formula & symmetry & system & functional & remark & result & measured \\
\hline
Al2AsSb & P3m1, trigonal & - & DFT-PBE & - & calculated band gap 0.24 eV & - \\
ZnCd2SeTe2 & P3m1, trigonal & biaxial ε_∥ = -1.6%, (10-10) plane & DFT-PBE & - & calculated band gap 0.20 eV & - \\
TaSbO5 & Pm & at 6 GPa & HSE06@PBE & - & calculated smallest valence-to-conduction band gap at the same k-point 4.539 eV & - \\
HfC & Fm-3m & on the lattice of TaC & DFT-PBE & without LO-TO splitting & highest optical phonon frequency at Γ 529 cm^-1 & - \\
hexagonal-diamond germanium & P63/mmc, hexagonal & uniaxial strain ε = -2.25% along [11-20] & Tersoff (force field) & - & cell volume per atom 22.3 Å^3/atom & unstrained Ge (Fd-3m): volume = 22.64 Å³/atom (298 K, diffraction) \\
Ba2PCl & R-3m, rhombohedral & uniaxial strain ε = +1.5% along [1-100] & DFT (LDA) & - & cell length c 21.64 Å; D_calc 4.325 g/cm³; avg. NN distance r_NN 3.157 Å; shortest P nearest-neighbour distance 3.118 Å; longest P bond length in the first coordination shell 3.132 Å; strain averaged over the two transverse directions -0.522 % & unstrained Ba2PCl (R-3m): a = 4.631, c = 22.71 Å (diffraction); unstrained Ba2PCl (anti-α-NaFeO2 type, R-3m): density = 4.01 g/cm³ \\
SnSi4 & C2/m, monoclinic & - & DFT-PBEsol & - & calculated band gap 0.19 eV & - \\
PbCdI4 & R-3m & - & PBE+D3(BJ) & - & K_0 15 GPa & - \\
Au2CdGeSe4 & I-42m & - & DFT (LDA) & - & calculated band gap 0.00 eV & - \\
wurtzite ZnS & P63mc & - & GW (G0W0@PBE) & - & calculated smallest valence-to-conduction band gap at the same k-point 3.183 eV & band gap = 3.91 eV (2H, 2 K, gap at Gamma) \\
BiMgCsH6 & P3m1, trigonal & - & DFT-r2SCAN & - & formation energy from the elements 0.08 eV atom⁻¹ & - \\
Ti2Si3C5 & P3m1 & -1% uniaxial strain along [0001] & DFT-PBEsol & doubtful & hole effective mass m_h* harmonically averaged over directions 2.137 m0 & - \\
Co8AlTa2Ti & P3m1, trigonal & - & DFT-PBEsol & - & calculated band gap 0.00 eV & - \\
Ga2Si2O7 & Fd-3m, cubic & pressure: 6 GPa & DFT-PBEsol & without LO-TO splitting & highest optical phonon frequency at Γ 954 cm^-1 & - \\
Pd3Zn3SnGe & Pm & +3.6% biaxial strain in the (001) plane & PET-OMat-S (machine-learned potential) & - & E(ε) − E(0) 10.58 meV/atom; average in-plane stress (tensile positive) 3.184 GPa & - \\
RuTiSr2O6 & P4/mmm, tetragonal & biaxial ε_∥ = +2.4%, (100) plane & DFT-PBEsol & doubtful & cell volume per atom 12.2 Å^3/atom & - \\
Nb2ZrN3 & Immm, orthorhombic & - & MACE-MPA-0 (machine-learned potential) & - & formation energy from the elements -1.21 eV atom⁻¹ & - \\
CrTb4LiO8 & Cmmm, orthorhombic & - & PBE+U & - & a-axis length 5.285 Å; cell parameter along the b axis 11.93 Å; cell length c 5.266 Å & - \\
A15 PtNb3 & Pm-3n, cubic & - & AM05 & - & calculated band gap 0.00 eV & band gap = 0 eV (A15, a metal, no gap) \\
Ni4CaSrAs4 & C2/m, monoclinic & - & DFT-PBE & - & near-Fermi-level density of states (DOS, window half-width ≈ 0.2 eV) 0.510 states/eV per atom & - \\
AlInN2 & Pna21, orthorhombic & +2% [010] uniaxial strain, lateral dimensions fixed & DFT-r2SCAN & - & hole effective mass m_h* harmonically averaged over directions 0.560 m0; E(ε) − E(0) 4.355 meV/atom; σ_uniaxial (tensile > 0) 5.739 GPa & - \\
hcp Cu & P63/mmc & +2.4% biaxial strain in the (11-20) plane, other dimensions held & DFT-PBE & - & lowest Γ-point phonon frequency excluding acoustic modes (imaginary reported as negative) 99.30 cm^-1 & - \\
LuTaO4 (lutetium tantalate) & P-4m2, tetragonal & - & DFT-PBEsol & - & cell volume per atom 10.8 Å^3/atom & LuTaO4 (P2/c): volume = 11.92 Å³/atom (diffraction) \\
FeMnSr2O6 & P4/mmm, tetragonal & biaxial ε_∥ = +1.6%, (100) plane & PW91 & - & near-Fermi-level density of states (DOS, window half-width ≈ 0.2 eV) 0.217 states/eV per atom; spin polarisation in the vicinity of the Fermi level 40.49 %; largest on-site spin moment 3.100 μB; E(ε) − E(0) 5.792 meV/atom; average in-plane stress (tensile positive) 4.885 GPa & - \\
HfZrO4 (HZO) & P-4m2, tetragonal & uniaxial strain ε = +2% along [110] & SevenNet-0 (machine-learned potential) & - & E(ε) − E(0) 5.475 meV/atom; σ_uniaxial (tensile > 0) 7.704 GPa & - \\
NbTaLi2O6 & Pmm2, orthorhombic & - & DFT-r2SCAN & doubtful: it includes the strain energy of another functional's geometry & formation energy from the elements -2.83 eV atom⁻¹ & - \\
Sc2AlIn3N6 & P2/m & - & DFT-HSE06 & - & calculated smallest valence-to-conduction band gap at the same k-point 2.270 eV & - \\
Cs2GeBrI5 & I4mm, tetragonal & - & PET-OMAD-S (machine-learned potential) & without LO-TO splitting & highest optical phonon frequency at Γ 179 cm^-1 & - \\
Zn3MgSSe3 & Pm, monoclinic & biaxial ε_∥ = +1%, (001) plane & MACE-MPA-0 (machine-learned potential) & - & E(ε) − E(0) 0.932 meV/atom; average in-plane stress (tensile positive) 0.626 GPa & - \\
InAlO3 & R3c, rhombohedral & -4.5% [11-20] uniaxial strain, lateral dimensions fixed & DFT (LDA) & without LO-TO splitting & highest optical phonon frequency at Γ 751 cm^-1 & - \\
NaTl & Fd-3m & - & DFT-PBEsol & - & lowest Γ-point phonon frequency excluding acoustic modes (imaginary reported as negative) 66.98 cm^-1 & - \\
InNiZr2Li & Cmmm, orthorhombic & biaxial ε_∥ = +1%, (001) plane & DFT-PBE & - & near-Fermi-level density of states (DOS, window half-width ≈ 0.2 eV) 0.867 states/eV per atom; E(ε) − E(0) 0.839 meV/atom; average in-plane stress (tensile positive) 0.772 GPa & - \\